Calculated properties

optB88-vdW run on Al2BiLaO6 (space group R32) finished: energy of formation = -3.0 eV per atom
GGA-PBEsol run on antimony (space group Pm-3m), at 8 GPa finished: mean Fermi velocity = 16.77 10⁵ m/s
r²SCAN run on CrB-type HfAl (space group Cmcm) finished: density of states within about 0.2 eV of the Fermi level = 0.514 states/eV per atom, mean Fermi velocity = 5.194 10⁵ m/s, melting point = 1841 K [experimental value: melting point 2073 K (congruent melting point from the assessed Al-Hf phase diagram)]
HSE run on GST (space group Cm), uniaxial [001] strain of +2.4%, laterally clamped finished: theoretical band gap = 0.0 eV [experimental value: unstrained Ge2Sb2Te5 (amorphous): optical gap 0.7 eV (Tauc gap, r = 2, approximate, Tauc plot)]
PBE+D3(BJ) run on Ag2P (space group P6/mmm) finished: energy of formation = 0.4 eV per atom
DFT-LDA run on ordered Al0.5In0.5P0.5As0.5 (space group R3m), +0.8% (11-20) biaxial strain (remark: doubtful: it includes the strain energy of another functional's geometry) finished: energy relative to the unstrained cell = 8.125 meV/atom
r2SCAN+rVV10 run on CsCNS (space group Pnma), +3.6% shear strain between [010] and [001] finished: mean electron mass = 0.86 electron masses
Stillinger-Weber (force field) run on ordered ZnS0.2Se0.4Te0.4 (space group R3m), uniaxially strained by +2.4% along [11-20] finished: volume = 25 Å³ per atom
GGA-PBE run on Pb2HfTiO6 (space group Pmm2) finished: volume = 14 Å³ per atom
GGA-PBE run on ordered CuIn0.5Al0.5O2 (space group R-3m), uniaxial [0001] strain of +3%, laterally clamped finished: theoretical smallest direct gap = 1.158 eV
CHGNet 0.3.0 (machine-learned potential) run on AgFeInPd (space group F-43m), at 8 GPa finished: volume = 16 Å³ per atom
GGA-PBEsol run on CN3Ti4 (space group R-3m), +0.75% (0001) biaxial strain finished: density of states within about 0.2 eV of the Fermi level = 0.368 states/eV per atom, energy relative to the unstrained cell = 1.891 meV/atom, mean in-plane stress, positive in tension = 4.368 GPa
TPSS run on wurtzite cadmium selenide (space group P63mc) finished: energy of formation = -0.6 eV per atom [experimental value: formation enthalpy -34.6 kcal/mol (wurtzite, 298 K)]
GGA-PBEsol run on CdZnS2 (space group P3m1), +1% uniaxial strain along [0001] finished: energy relative to the unstrained cell = 0.576 meV/atom, uniaxial stress, positive in tension = 0.993 GPa
PBE+D3(BJ) run on LiBSe2 (space group R3m) (remark: without LO-TO splitting) finished: top optical phonon = 793 cm⁻¹
HSE06@PBE run on BiSb3Se2Te4, two-dimensional structure finished: ionization potential = 5.2 eV
PBEsol+D3(BJ) run on ordered InTe0.5S0.5 (space group R-3m), at 0.5 GPa finished: density of states within about 0.2 eV of the Fermi level = 0.465 states/eV per atom, mean Fermi velocity = 7.585 10⁵ m/s
r²SCAN run on SrPbTi2O6 (space group P4/mmm), at 12 GPa finished: theoretical band gap = 2.3 eV [experimental value: Pb0.5Sr0.5TiO3 (alloy): optical gap 3.55 eV (film)]
rev-vdW-DF2 run on ordered NbSi1.5Ge0.5C2 (space group R3m) finished: density = 4.976 g/cm³, mean distance to the nearest neighbour = 1.989 Å, lattice constant a = 3.114 Å, lattice constant c = 46.59 Å, mean distance from the Nb site to its first shell of neighbours = 2.095 Å
PET-OMat-S+D3(BJ) (machine-learned potential) run on magnesium arsenide (space group Pn-3m), +2.4% (001) biaxial strain finished: lowest optical phonon at the zone centre (negative if imaginary) = -62.67 cm⁻¹
DFT-LDA run on CrHfN (space group Cmmm), [100]–[001] shear strain: +3.38% finished: net moment = 0.0 μB per atom
GGA-PBE run on ordered Na0.5Li0.5SbSe2 (space group Pmm2) (remark: doubtful: the gap is so narrow that the bands may be inverted) finished: mean electron mass = 0.06 electron masses
DFT-LDA run on Au2NaNi2P4 (space group P-3m1) finished: density = 7.259 g/cm³, mean distance to the nearest neighbour = 2.307 Å, lattice constant a = 3.945 Å, lattice constant c = 11.17 Å, mean distance from the Ni site to its 4 nearest neighbours = 2.266 Å
GGA-PBEsol run on inverse spinel magnesium gallate (space group Imma) finished: energy of formation = -2.2 eV per atom